Computed values

We ran DFT (r2SCAN) on α-W$_{2}$C (No. 164) and found that its calculated band gap is 0.0 eV. Experimentally, W2C (orthorhombic, Pbcn) has a band gap of 0 eV (metallic, no gap).
When MgScPt (I4mm) is calculated with PET-OMat-S (machine-learned potential), the Hill-averaged shear modulus G$_{H}$ is 35.28 GPa, the E$_{Hill}$ is 91.94 GPa, the c$_{11}$ is 125.8 GPa, the c$_{12}$ is 85.60 GPa, the c$_{13}$ is 59.36 GPa and the c$_{33}$ is 79.36 GPa.
When ZrNbPd$_{2}$Ga$_{2}$ (No. 6) is calculated with HISS, the density of states N(E) averaged over approximately E$_{F}$ ± 0.4 eV is 0.379 states/eV per atom and the formation energy referenced to the I4mm phases of NbPdGa and ZrPdGa is 7.227 meV/atom.
When CdHgSnSiBi4 (I-4) is calculated with DFT (r2SCAN), the volumetric mass density is 7.458 g cm⁻³, the average nearest-neighbor distance is 2.785 Å, the a-axis length is 6.679 Å, the c-axis lattice parameter is 12.94 Å, the average distance between Hg and its 4 nearest neighbours is 2.926 Å and the average distance between Cd and its 4 nearest neighbours is 2.894 Å.
We ran DFT (r2SCAN) on ZrNiSi (No. 139) and found that its room-temperature resistivity is 22 uOhm cm.
We ran r²SCAN+SOC on Pb$_{3}$HgSeTe$_{3}$ (No. 38) and found that its formation energy from the elements is -0.4 eV/atom.
We ran DFT (PBEsol) on Ba4AgZn (P4/mmm) and found that its density of states N(E) averaged over approximately E$_{F}$ ± 0.2 eV is 1.121 states/eV per atom, its Hill-averaged shear modulus G$_{H}$ is 10.45 GPa, its E$_{Hill}$ is 25.82 GPa, its c$_{11}$ is 35.88 GPa, its c$_{12}$ is 9.66 GPa and its c$_{13}$ is 8.30 GPa.
We ran DFT (PBEsol) on PdPtSi$_{2}$ (No. 31) and found that its bulk elastic modulus is 184 GPa.
When ordered Hg$_{0.125}$Zn$_{0.875}$Se (No. 156) is calculated with Stillinger-Weber (force field), the c$_{44}$ is 22.71 GPa, the polycrystalline Poisson's ratio ν (Hill average) is 0.316, the speed of sound (longitudinal, polycrystalline) is 4.104 km/s, the transverse wave speed c$_{T}$ in a polycrystalline solid is 2.129 km/s and the Debye temperature Θ$_{D}$ from the average sound velocity is 248.0 K.
When ZrRuPdGa (I-4m2) is calculated with PET-OMat-S (machine-learned potential) (remark: without LO-TO splitting), the highest-frequency Γ mode without LO–TO splitting is 213 cm⁻¹.
We ran hybrid DFT (HSE06) on NiPd3In8 (Pm-3m) (remark: doubtful) and found that its density of states N(E) averaged over approximately E$_{F}$ ± 0.4 eV is 0.300 states/eV per atom.
We ran DFT (PBEsol) on Pd$_{2}$AgZn (No. 123) (on the lattice of Au2AgZn) and found that its c-axis resistivity–mean free path product is 11.53 10⁻¹⁶ Ω m².
When Ga1 Na1 Te2 (P-3m1) is calculated with BEEF-vdW, the volume per atom is 29 Å³/atom.
When Al5As4Sb (I-4m2) (+0.5% uniaxial strain along [001]) is calculated with DFT (r2SCAN) (remark: without LO-TO splitting), the highest-frequency Γ mode without LO–TO splitting is 384 cm⁻¹.
We ran DFT (r2SCAN) on Sn2CGe (P63mc) (-3.6% biaxial strain in the (10-10) plane, other dimensions held) and found that its average nearest-neighbor distance is 2.275 Å, its shortest bond length from Ge to its first coordination sphere is 2.479 Å and its maximum distance from Ge to its first-shell neighbors is 2.539 Å.
We ran optB88-vdW on ZnF$_{2}$ (No. 166) and found that its volume per atom is 12 Å³/atom. As measured, ZnF2 (P42/mnm) has a volume of 11.56 Å³/atom (293 K, diffraction).